MACE-MPA-0 (machine-learned potential) gives orthorhombic InGa$_{2}$N$_{2}$As (Imm2) (biaxially strained by -1.5% in the (001) plane) (remark: doubtful: it relaxed to a cell whose proportions differ from the given one's by over 8%; without LO-TO splitting) a highest zone-center phonon frequency of 457 cm⁻¹.

DFT-LDA predicts that alpha-caesium antimony chloride (P$\bar{3}$m1) has a volume of 28.5 Å³ per atom. As measured, Cs3Sb2Cl9 (P321) has a volume of 33.68 Å³/atom (diffraction).

r²SCAN+SOC gives BaRh3B2 (P6/mmm) (+1% biaxial strain in the (0001) plane) a volume of 14.3 Å³ per atom.

r²SCAN+rVV10 predicts that monoclinic Nb$_{8}$NiRu$_{3}$ (C2/m) has a density of states within about 0.4 eV of the Fermi level of 0.918 states/eV per atom.

rVV10 predicts that rhombohedral ordered In$_{0.75}$Ga$_{0.25}$Se (R3m) (+0.8% [11$\bar{2}$0] uniaxial strain) has a volume of 29.5 Å³ per atom.

DFT-LDA gives monoclinic La$_{3}$Tl$_{3}$Se$_{2}$STe$_{3}$ (Cm) a formation energy of -1.25 eV per atom.

DFT (PBEsol) gives tetragonal ordered BeSe$_{0.5}$Te$_{0.5}$ (I$\bar{4}$2d) an elastic constant C13 of 46.71 GPa, an elastic constant C33 of 113.3 GPa, an elastic constant C44 of 58.04 GPa, a Poisson's ratio (Hill average) of 0.225, a longitudinal speed of sound in a polycrystal of 5.216 km/s and a transverse speed of sound in a polycrystal of 3.109 km/s.

r2SCAN meta-GGA gives monoclinic SnGe$_{2}$Si$_{6}$C (Cm) a volume of 19.8 Å³ per atom.